DFT results

Crystal  Symmetry  Case  Functional  Result  measured
kesterite ZnCu$_{2}$GeTe$_{4}$  -  Ni interstitial defect  r2SCAN, against HSE06's band edges  defect's donor level, below the conduction-band bottom 0.25 eV; defect's deepest level, from the nearer band edge 0.25 eV  -
rubidium metaborate (RbBO$_{2}$)  R-3c  -  DFT-r2SCAN  volume 16.1 Å³ per atom  volume = 16.12 Å³/atom (293 K, diffraction)